Computed values

| crystal | symmetry | case | method | result | expt. |
|---|---|---|---|---|---|
| K3LuBrCl5 | P1 | on the lattice of Rb3LuBrCl5 | HISS | calculated bandgap 6.54 eV | - |
| CdZn5S5Se | No. 156 | - | r²SCAN-L | formation energy -0.87 eV atom⁻¹ | - |
| TiTaCu | No. 129 | - | vdW-DF2 | mean atomic volume 16.6 A^3/atom | - |
| CuScO2 | No. 33 | - | MACE-MPA-0 (machine-learned potential) | mean atomic volume 12.0 A^3/atom | CuScO2 (P63/mmc): volume 12.78 Å³/atom (200 K, diffraction) |